Crystal	Symmetry	System	Theory	Remark	Result	experimental value
YSc2Ga3N6	Cm	-	GGA-PBEsol	-	reciprocal of the direction-averaged inverse hole effective mass 0.716 m0	-
C26H16O2	P21/c	-	HSE06+D3(BJ)	doubtful: the cell isn't fully relaxed	theoretical lowest direct bandgap 2.602 eV; reciprocal of the direction-averaged inverse hole effective mass 1.927 m0	-
PtTiGe	No. 129	-	GGA-PBEsol	without LO-TO splitting	highest optical phonon frequency at Γ 307 1/cm	-
GaCd₃In₄Zr₈	No. 139	-0.5% uniaxial strain along [001]	PET-OMAD-S (machine-learned potential)	-	atomic volume 20.5 Å^3/atom	-
SrSbVO5	P-1	-2% biaxial strain in the (100) plane	r²SCAN	-	reciprocal of the direction-averaged inverse hole effective mass 1.460 m0; E_strain 2.953 meV atom⁻¹; mean biaxial stress (tension positive) -1.277 GPa	-
krypton	No. 229	-	HSE06+D3	-	atomic volume 55.4 Å^3/atom	-
zirconium monosulfide	No. 186	-	MS0	-	heat of formation -1.17 eV/atom	-
C₆H₆IP	No. 11	at 2 GPa	RS-DDH	-	theoretical lowest direct bandgap 4.559 eV	-
niobium monosulfide	No. 187	+1.5% biaxial strain in the (0001) plane	optB88-vdW	-	atomic volume 16.3 Å^3/atom	unstrained NbS (P-6m2): volume 15.55 Å³/atom (diffraction)
Zr3Ru3Si2Ge	P-6	-	r²SCAN	-	atomic volume 16.1 Å^3/atom	-
C₄Cl₃CoO₄Si	No. 146	-	HSE06+D3	-	theoretical VBM–CBM gap 5.43 eV	-
ZrAs₂O₆F₂	No. 164	+2.4% uniaxial strain along [0001]	r²SCAN+D3(BJ)	doubtful: it relaxed to a cell whose proportions differ from the given one's by over 8%	atomic volume 14.8 Å^3/atom	-
WOCl2	C2/m	at 3 GPa	rev-vdW-DF2	-	electronic DOS in a window of about ±0.2 eV centered on the Fermi energy 0.248 states/eV per atom	-
MgAgZn2Se4	P1	-	DFT-LDA	-	electronic DOS in a window of about ±0.4 eV centered on the Fermi energy 0.411 states/eV per atom	-
Ru₂Ni₄CoSi₄	No. 156	-	HSE	doubtful: it includes the strain energy of another functional's geometry	heat of formation -0.33 eV/atom	-
SbAs₃Se₆	No. 11	-	N12-SX	-	theoretical VBM–CBM gap 0.95 eV	-